First-principles data

Formula	Symmetry	System	experimental value	Method	Remark	Result
GeO6Si2	C222	under biaxial strain of +0.75% in the (001) plane	-	HSE06@PBE	-	theoretical smallest direct gap 6.621 eV
GeHfO8Si2	P-1	under 12 GPa pressure	-	r²SCANh	-	theoretical smallest direct gap 4.705 eV
In2SSe	Pmn21	-	-	PET-MAD-S 1.6 (machine-learned potential)	doubtful: it relaxed to a cell whose proportions differ from the given one's by over 8%	shear modulus (Hill average) 19.38 GPa; Young's modulus (Hill average) 47.61 GPa; Poisson's ratio (Hill average) 0.229; longitudinal speed of sound in a polycrystal 3.192 km/s; transverse speed of sound in a polycrystal 1.893 km/s; elastic Debye temperature 210.3 K
ZnSnO2	Pm	-0.75% biaxial strain in the (001) plane	-	PBE	-	energy relative to the unstrained cell 0.519 meV/atom; mean in-plane stress, positive in tension -0.581 GPa
Ge3N8Sn3	Pm	-	-	PBEsol	doubtful	hole mass (harmonic mean over directions) 2.593 m_e
HfNbMo2	P2/m	-	-	SevenNet-l3i5 (machine-learned potential)	-	formation energy 0.0 eV/atom
BaSrTi2O6 (BST50)	R3m	-	-	PBE	-	lattice constant a 5.664 Å; lattice constant c 13.96 Å; density 5.349 g/cm³; mean distance to the nearest neighbour 2.055 Å; shortest distance from Ti to its first shell of neighbours 1.883 Å; longest distance from Ti to its first shell of neighbours 1.885 Å
Be4TeO7	F-43m	-	-	PBEsol	-	electron effective mass 0.31 m_e
Mo2NbO10Ru	P4mm	-	-	PET-OMat-S (machine-learned potential)	-	volume 14 Å³/atom
Ag3BrI5Li3	P3m1	-	-	HSE06@PBE	-	theoretical smallest direct gap 2.695 eV
CoNiCu	P3m1	-1% uniaxial strain along [1-100]	-	EAM (force field)	-	energy relative to the unstrained cell 0.692 meV/atom; uniaxial stress, positive in tension -1.975 GPa
Cu3Au-type Cu3Pt	-	-	-	LDA	-	volume 12 Å³/atom
Ge3SeTe2	C2/m	under 1 GPa pressure	-	r2SCAN	-	longest distance from Se to its first shell of neighbours 2.858 Å; change in volume -1.750 %
AlAsGaSb	Pmm2	under biaxial strain of -3% in the (001) plane	-	LDA	without LO-TO splitting	highest zone-center phonon 369 cm-1
Mo7N8W	P3m1	ε_biax = -4.5% in the (0001) plane, all other strains zero	-	AM05	-	density of states within about 0.4 eV of the Fermi level 0.454 states/eV per atom
GeO8SiSn2	Pm	under biaxial strain of +1.5% in the (001) plane	-	SevenNet-0+D3(BJ) (machine-learned potential)	-	volume 11 Å³/atom
AgCu7O4	C2/m	under biaxial strain of +1.5% in the (001) plane	-	PBEsol	-	lattice constant a 6.447 Å; lattice constant b 5.841 Å; lattice constant c 8.511 Å; density 6.466 g/cm³; mean distance to the nearest neighbour 1.855 Å; shortest distance from O to its first shell of neighbours 1.816 Å
InP (indium phosphide)	-	ε_[111] = +2%, uniaxial	unstrained InP (F-43m): volume = 25.03 Å³/atom (diffraction)	PBE+D3(BJ)	-	volume 26 Å³/atom
AgHg2N	P4/mmm	-	-	MS2	doubtful: it includes the strain energy of another functional's geometry	formation energy 0.9 eV/atom
AgAuPd2	C2/m	-	-	PBE	-	volume 16 Å³/atom
I2KNaO8	R-3m	-	-	PBEsol	-	electron effective mass 0.59 m_e
BiO6Pb2Ta	Amm2	-	-	PBEsol	without LO-TO splitting	highest zone-center phonon 790 cm-1
ScBiAl2O6	R3	-	-	PET-MAD-S 1.6+D3(BJ) (machine-learned potential)	-	volume 10 Å³/atom
ZrS2 (zirconium disulfide)	I41/amd	-	ZrS2 (α, P-3m1): formation enthalpy = -577.39 kJ/mol (298 K)	LDA	doubtful: it includes the strain energy of another functional's geometry	formation energy -1.6 eV/atom